Q: What does LDA give for hexagonal MgB<sub>2</sub>?
A: The DOS within ~0.2 eV of E<sub>F</sub> is 0.231 states/eV per atom, the average electron speed at the Fermi level is 8.402 10⁵ m/s, the direction-averaged Drude plasma frequency is 7.189 eV, the intraband plasma energy for polarisation parallel to the basal plane is 7.332 eV, the intraband plasma energy for polarisation parallel to the c axis is 6.895 eV and the direction-averaged resistivity scaling figure of merit (ρ<sub>0λ</sub>) is 8.784 10⁻¹⁶ Ω m².
Measurements on MgB2 (P6/mmm) find a plasma energy of 6.3 eV (roughly, along c, from the spectral weight below 1.7 eV, at room temperature, by ellipsometry and reflectivity, on a single crystal) and a plasma energy of 6.3 eV (in the basal plane, 295 K, ellipsometry and reflectivity).

Task: estimate the WC result for TiZrN<sub>2</sub> (P-6m2, No. 187).
Answer: DOS within ~0.2 eV of E<sub>F</sub> 0.275 states/eV per atom

Task: estimate the GGA-PBEsol result for hcp Mg (external pressure of 1 GPa) (remark: doubtful).
Answer: DOS within ~0.2 eV of E<sub>F</sub> 0.367 states/eV per atom

Task: estimate the r²SCAN result for Nb<sub>2</sub>MoN<sub>3</sub> (P-6m2, No. 187).
Answer: DOS within ~0.2 eV of E<sub>F</sub> 0.368 states/eV per atom